First-principles data

| compound | symmetry | system | theory | remark | result | lab value |
|---|---|---|---|---|---|---|
| Os3IrGaSi3 | No. 146 | - | r2SCAN+rVV10 | - | shear modulus of elasticity 104 GPa; Young's modulus 270 GPa | - |
| BN | P-62c | - | r2SCAN+D4 | - | D_calc 2.24 g/cc; energy relative to competing phases 5 meV atom⁻¹ | BN (phase not stated): density 2.25 g/cm³ (300 K) |
| InBr | No. 63 | hydrogen in an interstitial position (H_{i}) | the study of a defect (r2SCAN, against HSE06's band edges) | - | formation energy of the defect with the Fermi level at mid-gap, under growth conditions that favour it 1.68 eV | - |
| Bi2Se | No. 164 | - | r2SCAN+rVV10 | - | ΔHf -0.24 eV per atom | - |
| Nb2Si2AsP | No. 51 | - | r2SCAN | - | volume per atom 15.7 Å^3/atom | - |
| Cs4Li4Cu2Ga2Se5S3 | No. 1 | neutral gallium monovacancy (VGa), Ga-rich conditions | r2SCAN | - | defect formation enthalpy ΔHf 3.58 eV | - |
| ScMnAl | Imma | - | r2SCAN | - | average formation energy E_f for a vacancy set 2.04 eV | - |
| B2 CoGa | Pm-3m | - | PBEsol | - | shear modulus of elasticity 80 GPa; Young's modulus 213 GPa | - |
| La2Ir2O7 | No. 227 | - | r2SCANh | the magnetic order is undecided | total magnetic moment per atom 0.00 μB/atom | - |
| KBa2NiCl3 | No. 123 | - | HSE06 | - | theoretical smallest direct gap 1.09 eV; theoretical band gap including spin-orbit coupling 1.09 eV | - |
| SmMgSb | No. 139 | - | r2SCAN | 4f moments left out | total magnetic moment per atom 0.00 μB/atom | - |
| Ir5Be3Si2 | No. 87 | - | r2SCAN | - | D_calc 14.97 g/cc; energy relative to competing phases 3 meV atom⁻¹; atomization energy per atom 6.39 eV per atom; total density of states (TDOS) at EF 0.10 per eV per atom | - |
| GdMnSc30Te16S32 | Pmm2 | - | r2SCAN+rVV10 | - | incompressibility 55 GPa | - |
| TeO3 | No. 62 | - | HSE06 | - | volume per atom 11.8 Å^3/atom | TeO3 (R-3c): volume 11.27 Å³/atom (diffraction) |
| (11-21)-oriented ErNiIn surface | No. 189 | non-spin-polarized | r2SCAN | - | surface energy per unit area 1.24 J/m² | - |
| LiRh3O6 | Pnma | - | r2SCAN | - | ΔHf -1.13 eV per atom | - |
| Ba2ZnHfGeO3 | No. 129 | - | r2SCAN | - | surface energy of the most stable facet and termination 0.45 J/m² | - |
| Ta13W6Pb | No. 123 | - | r2SCAN+rVV10 | - | shear modulus of elasticity 64 GPa; Young's modulus 175 GPa | - |
| Pb2ThO4 | No. 139 | - | r2SCAN+rVV10 | - | total magnetic moment per atom 0.00 μB/atom | - |
| NiIn3 | No. 139 | - | r2SCAN | - | volume per atom 21.6 Å^3/atom | - |
| CsHf8Ta8C8P4Se8 | No. 187 | - | r2SCAN | - | ΔHf -1.10 eV per atom | - |
| YHfTaO6 | Pna21 | - | HSE06 | without LO-TO splitting | maximum zone-center phonon frequency (no LO-TO splitting) 849 1/cm | - |
| SbO(AsO4) | No. 19 | carriers: electrons | HSE06 | - | smallest principal electron effective mass (HSE06) 0.39 m_e; maximum eigenvalue of the electron effective mass tensor at the HSE06 level 0.46 m_e; assured HSE06 electron DOS effective mass 0.41 m_e; Nv*K* (electrons, HSE06) 1; assured electron complexity factor (HSE06) 1; min[E_CB2(k) − E_CB1(k)] for k near the CBM (HSE06) 1.81 eV | - |
| NaYSnO4 | No. 62 | - | HSE06 | - | theoretical smallest direct gap 4.60 eV | - |